Calculated properties

strontium yttrium scandium telluride SrYScTe<sub>4</sub> (#10) / DFT-HSE06 / calculated band gap 1.1 eV
Fe-Co compound FeCo<sub>3</sub> (#221) / DFT-r2SCAN / calculated band gap 0.0 eV
Hf(CN<sub>2</sub>)<sub>2</sub>(010) surface (#60) / r²SCAN+rVV10 / surface energy 0.7 J/m2
Mn-Ir compound MnIr<sub>5</sub> (#10) / r²SCAN+DMFT at 600 K with a fixed double counting, paramagnetic / paramagnet's gap by DMFT 0.0 eV / largest instantaneous local moment along one axis by DMFT 2.88 μB / paramagnet's largest lasting local moment along one axis by DMFT 2.20 μB
CaZnOS (#186), gap: HSE06, wavelength: 589, thickness: 500 / r²SCAN with independent particles and HSE06's gap, at 589 nm / refractive index at 589 nm, if that lies below the direct gap 2.15 / birefringence at 589 nm, if that lies below the direct gap 0.113
calcium cadmium phosphide CaCd<sub>2</sub>P<sub>2</sub> (#164) / DFT-r2SCAN / volume 22 Å³/atom; vs measured: volume 22.28 Å³/atom (diffraction)
Ni2B (I4/mcm) / DFT-r2SCAN / bulk modulus 277 GPa; vs measured: bulk modulus 236.8 GPa (powder, high-pressure X-ray diffraction)
La-Pt compound La<sub>2</sub>Pt (#123) / DFT-r2SCAN (remark: the magnetic order is undecided) / largest atomic moment 0.05 μB / magnetisation 0.02 T / size of the spin polarisation at Fermi level 12 %
yttrium copper silicide YCuSi (#194), (11-24) surface plane / DFT-r2SCAN / work function 3.7 eV
titanium niobium carbide TiNb<sub>2</sub>C<sub>3</sub> (#12), (131) surface plane / DFT-r2SCAN / work function 3.6 eV
lithium magnesium iodide Li<sub>6</sub>MgI<sub>8</sub> (#225) / DFT-r2SCAN / bulk modulus 19 GPa
SbHPOCl3F6 (Pnma) / diffusion Monte Carlo on cohesion (with LDA's fixed nodes) / cohesive energy by diffusion Monte Carlo 3.40 eV per atom
Co3CuN (Pm-3m) / DFT-r2SCAN / energy of formation 0.0 eV/atom
hafnium nickel phosphide Hf<sub>2</sub>NiP (#11) / DFT-r2SCAN / bulk modulus 176 GPa
potassium thallium selenide KTlSe<sub>3</sub> (#14) / DFT-r2SCAN / mass that the first step gives off as Se 16.4 %
Cs<sub>2</sub>SiP<sub>2</sub> (#72) / DFT-r2SCAN / energy of formation -0.6 eV/atom
scandium gallium carbide Sc<sub>3</sub>GaC (#221) / DFT-r2SCAN / energy of formation -0.8 eV/atom
Zn3MnSe4 (P-43m), (110) surface / DFT-r2SCAN / surface energy 0.4 J/m2
lead hafnium zirconium oxide Pb<sub>2</sub>HfZrO<sub>6</sub> (#8) / DFT-r2SCAN / net moment 0.0 μB/atom
lithium molybdenum oxide LiMo<sub>2</sub>O<sub>4</sub> (#74) / r²SCAN+U / bulk modulus 91 GPa
niobium manganese silicide NbMnSi (#189) / r²SCAN+rVV10 / net moment 0.0 μB/atom
CaCTeO<sub>5</sub> (#61) / DFT-r2SCAN / bulk modulus 62 GPa
praseodymium silicide PrSi (#62) / DFT-r2SCAN / volume 25 Å³/atom
LSO (Lu<sub>2</sub>SiO<sub>5</sub>) / DFT-HSE06 / calculated least direct gap 6.25 eV; vs measured: optical gap 6.6 eV (8 K)